First-principles data

We ran DFT-r2SCAN on SrZnO2 (strontium zinc oxide) (space group No. 62) and found that its lattice parameter a is 5.831 Å, its b-axis lattice constant is 3.343 Å, its cell parameter along the c axis is 11.35 Å, its ρ is 5.555 g cm⁻³, its average nearest-neighbor distance ⟨dNN⟩ is 2.115 Å and its average nearest-neighbor distance around Sr (CN = 7) is 2.610 Å. Experiment gives it a = 5.84, b = 3.35, c = 11.37 Å (diffraction, on the paper's own axes).
We ran DFT-r2SCAN on aluminum on the zinc site in Ti4ZnN3 (titanium zinc nitride) (space group No. 194) (25% Al substitution) and found that its lattice parameter a is 2.990 Å, its cell parameter along the c axis is 23.20 Å, its average bond length at the dopant site (12 nearest neighbors) is 2.906 Å and its ΔV_atom/V_atom is 0.084 %.
We ran DFT-r2SCAN on gallium on the zinc site (12-fold site) in Hf3Zn3N (hafnium zinc nitride) (space group No. 227) (substituted fraction x = 1/12) and found that its lattice parameter a is 11.95 Å, its average bond length at the dopant site (12 nearest neighbors) is 2.831 Å and its ΔV_atom/V_atom is 0.232 %.
When YSc3Ni4 intermetallic (space group No. 166) is calculated with DFT-r2SCAN, the lattice parameter a is 4.464 Å and the cell parameter along the c axis is 23.09 Å.
We ran r2SCAN+rVV10 on TiMo3S2Te6 (space group P3m1) and found that its lattice parameter a is 3.477 Å and its cell parameter along the c axis is 27.39 Å.
When Sb substituting for Ge in YTaGe (space group P4/nmm) (1 in 8) is calculated with DFT-r2SCAN, the lattice parameter a is 4.041 Å, the cell parameter along the c axis is 7.842 Å, the average bond length at the dopant site (9 nearest neighbors) is 2.980 Å and the ΔV_atom/V_atom is 1.284 %.
When In substituting for Ag (site 1 of 2) in Ag3PS4 (space group Pmn21) (1 in 12) is calculated with DFT-r2SCAN, the lattice parameter a is 8.328 Å, the b-axis lattice constant is 6.622 Å, the cell parameter along the c axis is 6.452 Å, the average bond length at the dopant site (4 nearest neighbors) is 3.023 Å and the ΔV_atom/V_atom is 3.583 %.
When W2Os4GaSn intermetallic (space group No. 123) is calculated with DFT-PBEsol, the lattice parameter a is 2.872 Å, the cell parameter along the c axis is 7.294 Å, the ρ is 18.18 g cm⁻³, the average nearest-neighbor distance ⟨dNN⟩ is 2.717 Å, the average nearest-neighbor distance around Ga (CN = 8) is 2.753 Å and the average nearest-neighbor distance around Sn (CN = 8) is 2.753 Å.